Ga2AlP3 [I-4m2], +2% biaxial strain in the (001) plane by PET-OMat-S (machine-learned potential) -> volume per atom 21 Å³ per atom
CoLaO3 [R-3c, #167] by DFT-PBEsol -> formation energy from the elements -2.3 eV/atom; vs lab value: formation enthalpy -1232 kJ/mol (powder, 298.15 K, acid solution calorimetry)
Ta2MgO5 [Cmcm, #63] by CHGNet 0.3.0 (machine-learned potential) (remark: doubtful: it relaxed to a cell whose proportions differ from the given one's by over 8%) -> bulk modulus B0 84 GPa
Na2KPO3S [Cm, #8] by DD-RSH-CAM -> computed band gap 7.5 eV
ordered GaTe0.5Se0.5 [R3m, #160], ε_biax = +1.5% in the (0001) plane by HSE03 -> computed minimum vertical band gap 0.888 eV; vs lab value: GaTe0.5Se0.5 (alloy, monoclinic, C2/m): band gap 1.8 eV (nanostructure, photoluminescence)
Sr3Bi2Se6 [R-3m], -1% uniaxial strain along [1-100] by MACE-MPA-0+D3(BJ) (machine-learned potential) -> volume per atom 29 Å³ per atom
Hf5In [P4/mmm] by PET-MAD-S 1.6 (machine-learned potential) -> volume per atom 22 Å³ per atom
Au3Ni [P4/mmm, #123] by AM05 -> electronic density of states near the Fermi level (within about 0.2 eV) 0.530 states/eV per atom, avg. Fermi velocity vF 5.388 10⁵ m/s
Ir2NbHfCa [I-4m2, #119], in the CaTiNbIr2 lattice by DFT-PBEsol -> basal-plane resistivity due to electron-phonon scattering at 300 K 25.11 micro-ohm cm, phonon-limited electrical resistivity ρc at 300 K 26.51 micro-ohm cm, λe-ph 0.292, 300 K electron mean free path 7.361 nm
Na2Mg2AsBi [P4mm] by DFT-PBEsol (remark: doubtful) -> minimum optical phonon frequency ω_min at the Γ point (imaginary modes negative) 62.59 cm^-1
Ag2Ni3Ba [P6/mmm, #191] by SCAN -> electronic density of states near the Fermi level (within about 0.2 eV) 0.943 states/eV per atom
InCu2Co [P4/mmm, #123], in the PdCu2In lattice by TASK -> electronic density of states near the Fermi level (within about 0.2 eV) 0.286 states/eV per atom, avg. Fermi velocity vF 7.205 10⁵ m/s, spin polarisation of the electronic states near the Fermi level -6.72 %, largest atomic spin magnetic moment 1.983 μ_B